DFT results

PET-OMat-S (machine-learned potential) run on MgSe2Zn in Cm finished: average volume per atom = 25.3 A^3/atom
MACE-MPA-0 (machine-learned potential) run on N2OTi2Zr in I4mm, +0.5% isotropic strain within the (100) plane finished: average volume per atom = 10.9 A^3/atom
LDA run on MgO4Zn3 in P3m1, under uniaxial strain of +0.8% in the [1-100] direction finished: average volume per atom = 11.5 A^3/atom
SevenNet-l3i5 (machine-learned potential) run on Mn6AlSi in Pm-3 finished: average volume per atom = 11.3 A^3/atom
rigid-ion Morse (force field) run on Mg5Zn2O7 in I4/mmm, +2.4% uniaxial strain along [001] finished: average volume per atom = 9.5 A^3/atom
PBEsol run on AlBN4Sc2 in P3m1, pressurized to 8 GPa finished: average volume per atom = 10.8 A^3/atom
MACE-MPA-0 (machine-learned potential) run on orthorhombic tridymite (O2Si) in C222_1 finished: average volume per atom = 15.8 A^3/atom [experiment: volume = 15.08 Å³/atom (diffraction)]
PBE run on 4H-SiC in P63mc, +1.2% biaxial strain in the (0001) plane finished: average volume per atom = 10.7 A^3/atom [experiment: unstrained SiC (51-layer polytype, R3m): volume = 10.34 Å³/atom (diffraction)]